DFT results

LiSrGaP₂ (space group No. 119), +2% [110] uniaxial strain / GGA-PBEsol / energy relative to the unstrained cell: 1.832 meV/atom / uniaxial stress, positive in tension: 1.557 GPa
SiGe (space group No. 156) / GFN1-xTB (tight binding) / elastic Debye temperature: 380.1 K
Li₂TaNbO₆ (space group No. 146) / SevenNet-l3i5 (machine-learned potential) / volume: 11.0 Å³/atom
Al2AsBi (space group P3m1) / GGA-PBE / energy of formation: -0.12 eV/atom
Mg3P2 (space group P-3m1), +0.5% biaxial strain in the (0001) plane / GW (G0W0 from LDA) / calculated band gap: 1.93 eV; vs experimental value: unstrained Mg3P2 (Ia-3): band gap 1.6 eV (approximate value)
KLiTaNbO₆ (space group No. 5), same cell size and shape as LiAgTaNbO₆ / HSE06@PBE / calculated smallest direct gap: 5.921 eV
CSi₂ (space group No. 164) / GGA-PBEsol / volume: 14.9 Å³/atom
Bi2TiMoO8 (space group C2) / GGA-PBE (remark: doubtful) / mean electron mass: 1.52 m_e
Ga₄TeSe₂S (space group No. 156), P3m1 ordered phase, 0% dissimilar pairs / PBEsol+D3(BJ) / energy relative to the P3m1 order with 25% unlike pairs: -0.131 meV/atom
Pt₂SSe₃, sheet / GGA-PBEsol / lattice constant a: 3.655 Å / lattice constant b: 6.333 Å / mean distance to the nearest neighbour: 2.441 Å / height between the outermost atoms: 2.670 Å / shortest distance from S to its first shell of neighbours: 2.387 Å / longest distance from S to its first shell of neighbours: 2.402 Å
TiSiS2 (space group Pmm2), +0.5% uniaxial strain along [100] / DFT-LDA / volume: 16.2 Å³/atom
Ca₃Hg₂ (space group No. 127), under biaxial strain of +1.5% in the (110) plane / DFT-LDA / density of states within about 0.2 eV of the Fermi level: 0.799 states/eV per atom
ZrNCl, sheet, +2.4% biaxial strain in its plane / GGA-PBEsol / electron affinity: 5.03 eV
Pb₂LaNbO₆ (space group No. 25) / PBE0@PBE / calculated band gap: 3.61 eV
L12 AuCu3 (space group Pm-3m) / LDA+SOC / calculated band gap: 0.00 eV; vs experimental value: band gap 0 eV (a metal, no gap)
Li2SrHfGe2 (space group P-62m), -1.2% uniaxial strain along [11-20] / GGA-PBE / energy relative to the unstrained cell: 0.836 meV/atom / uniaxial stress, positive in tension: -1.002 GPa
GeSb₂S₄, sheet / PET-OMat-S (machine-learned potential) / mean in-plane Young's modulus of the sheet: 69.23 N/m
Na2Hg2CTe (space group P-6m2) / MACE-MPA-0 (machine-learned potential) / volume: 24.9 Å³/atom
BiSbTe3 (space group Pnma) / r²SCAN+rVV10 (remark: doubtful: it includes the strain energy of another functional's geometry) / energy of formation: -0.15 eV/atom
Ba₃HfTi₂O₉ (space group No. 123), [001] axis strained by +2%, remaining dimensions unchanged / GGA-PBE / mean distance to the nearest neighbour: 2.200 Å / shortest distance from Hf to its first shell of neighbours: 2.047 Å / longest distance from Hf to its first shell of neighbours: 2.177 Å
RuNi₃CuAl₅ (space group No. 99), sheared by +1.2% between the [100] and [001] axes / rev-vdW-DF2 / density of states within about 0.2 eV of the Fermi level: 0.329 states/eV per atom / energy relative to the unstrained cell: 0.553 meV/atom / shear stress: 1.200 GPa
Zr₄IrCu₃ (space group No. 123) / revPBE / volume: 17.9 Å³/atom
HfS₂ (space group No. 227), under biaxial strain of -1% in the (111) plane / GGA-PBE / calculated smallest direct gap: 0.594 eV
InP, [110] axis strained by -3%, remaining dimensions unchanged / GGA-PBE (remark: without LO-TO splitting) / top optical phonon: 296 cm-1; vs experimental value: unstrained InP (zinc blende, F-43m): highest zone-centre phonon 305 cm⁻¹ (single crystal, 300 K, Raman scattering)
GaBNAs (space group P-6m2) / PBE+D4 / volume: 15.5 Å³/atom
ZrTiSn₂Te₈ (space group No. 10) / vdW-DF-cx / energy of formation: -0.44 eV/atom
IrAgCdSn (space group No. 4) / PET-OMAD-S (machine-learned potential) / bulk modulus: 121 GPa
TiSn2S5Se (space group P3m1) / r²SCAN+D3(BJ) (remark: doubtful) / mean electron mass: 0.49 m_e
VOBr, sheet, same cell size and shape as TiOBr / r²SCAN / electron affinity: 5.48 eV
Li4TeSeO8 (space group Amm2), -1.5% biaxial strain in the (001) plane / GGA-PBEsol / lattice constant a: 6.180 Å / lattice constant b: 5.752 Å / lattice constant c: 8.869 Å / density: 3.817 g/cm³ / mean distance to the nearest neighbour: 1.812 Å / shortest distance from Se to its first shell of neighbours: 1.662 Å
Ga₈P₅As₃ (space group No. 6) / SevenNet-0+D3(BJ) (machine-learned potential) / volume: 21.1 Å³/atom
YAl5N6 (space group P-3m1), at 12 GPa / rev-vdW-DF2 / volume: 9.0 Å³/atom